Computed values

## Mo-Cu-Ag compound Mo2Cu3Ag3 (#38)
MACE-MPA-0 (machine-learned potential) results
remark: without LO-TO splitting
highest zone-center phonon frequency: 208 cm⁻¹

## C2GeSi9 (#156)
DFT-PBEsol results
elastic constant C33: 274.3 GPa
elastic constant C44: 55.14 GPa
Poisson's ratio (Hill average): 0.253
Vickers hardness (empirical estimate): 9.179 GPa
longitudinal speed of sound in a polycrystal: 8.001 km/s
transverse speed of sound in a polycrystal: 4.602 km/s

## Hf-Ta-Al compound HfTaAl4 (#216)
DFT-r2SCAN results
density: 7.946 g/cm³
mean distance to the nearest neighbour: 2.730 Å
lattice constant a: 7.310 Å
mean distance from the Ta site to its 16 nearest neighbours: 3.065 Å

## GeSn2Te2Se (#5)
DFT-HSE06 results
remark: doubtful: it includes the strain energy of another functional's geometry
formation energy: -0.21 eV per atom

## ScGaAlN3 (scandium gallium aluminum nitride) (#44)
DFT (LDA) results
remark: without LO-TO splitting
highest zone-center phonon frequency: 648 cm⁻¹

## Nb-V-Zn compound NbV2Zn3 (#12), in the NbV2Al3 lattice
DFT-r2SCAN results
lowest optical phonon at the zone centre (negative if imaginary): 131.2 cm⁻¹

## ZnMg2C3N6 (#12)
DFT (LDA) results
hole mass (harmonic mean over directions): 0.989 m_e

## Ti3Al (P63/mmc)
DFT-PBEsol results
volume: 16.1 Å³ per atom
experiment: volume 16.72 Å³/atom (300 K, diffraction)

## Lu-Cu-In compound LuCu4In (#216), +3.6% biaxial strain parallel to (001)
HISS results
volume: 16.0 Å³ per atom

## CdZrNAs (#166)
PET-OMat-S (machine-learned potential) results
remark: without LO-TO splitting
highest zone-center phonon frequency: 540 cm⁻¹

## AlInBP3 (#8), uniaxial strain ε = +2.4% along [010]
PET-MAD-S 1.6 (machine-learned potential) results
volume: 18.9 Å³ per atom

## BaSr3Sn2S8 (barium strontium tin sulfide) (#5)
DFT-PBEsol results
mean electron effective mass: 0.42 electron masses

## BiLaNa2Se2S2 (#10)
DFT-PBEsol results
bulk modulus: 39 GPa

## HfTi3CN (Amm2)
DFT-HSE06 results
density of states within about 0.2 eV of the Fermi level: 0.383 states/eV per atom

## strontium indate (#62), -2% biaxial strain parallel to (010)
DFT-r2SCAN results
static dielectric constant: 12.6
experiment: unstrained SrIn2O4 (Pnma): static permittivity 12.3 (polycrystal, 96.5% dense, microwave dielectric measurement)

## ScTeSe (#8)
DFT-r2SCAN results
highest zone-centre vibration of the computed cell: 276.3 cm⁻¹
energy of mixing from ScSe2 and ScTe2 in the C2/m structure: 29.82 meV/atom

## Y-Pd-Cd compound Y3PdCd2 (#123)
DFT-HSE06 results
volume: 24.7 Å³ per atom

## Fe2Sr2OS2F2 (#139)
DFT-HSE06 results
volume: 16.5 Å³ per atom
experiment: volume 16.32 Å³/atom (293 K, diffraction)

## HgCd2ZnTe4 (mercury cadmium zinc telluride) (#82)
DFT-PBEsol results
elastic Debye temperature: 166.3 K

## GaAl4Sb5 (I-4m2)
DFT-PBEsol results
remark: doubtful
static dielectric constant: 15.0

## Zr3WN4 (zirconium tungsten nitride) (#25)
DFT-PBEsol results
resistivity at 300 K: 34.1 μΩ cm

## MgZrCo4 (F-43m)
AM05 results
density of states within about 0.2 eV of the Fermi level: 1.322 states/eV per atom
spin polarisation near the Fermi level: -49.80 %
largest spin moment on one atom: 0.845 μB

## Rb2AcYSe4 (rubidium actinium yttrium selenide) (#10)
DFT-r2SCAN results
remark: doubtful
mean electron effective mass: 0.56 electron masses

## Ti2HfSiC4 (#156), -0.8% biaxial strain parallel to (0001)
DFT (LDA) results
volume: 12.4 Å³ per atom

## Sn5S4Se (R-3m)
DFT-r2SCAN results
volume: 25.0 Å³ per atom

## W3VC4 (Cmm2)
revTPSS results
density of states within about 0.2 eV of the Fermi level: 0.409 states/eV per atom

## La-Rh-Ni compound La2RhNi2 (#71)
DFT-r2SCAN results
formation energy: -0.44 eV per atom

## Ni-Cu-Al compound Ni2CuAl5 (#6)
DFT-r2SCAN results
formation energy: -0.31 eV per atom

## CrBr2Cl (#1)
rVV10 results
net magnetic moment: 0.75 μB per atom

## Au4Si (gold silicide) (#121), uniaxial strain ε = -1.5% along [110]
DFT-HSE06 results
lowest optical phonon at the zone centre (negative if imaginary): 29.57 cm⁻¹

## TaTiSi4 (Amm2)
TM results
density of states within about 0.2 eV of the Fermi level: 0.427 states/eV per atom

## HfPdCuSi2 (hafnium palladium copper silicide) (#119)
DFT-HSE06 results
bulk modulus: 168 GPa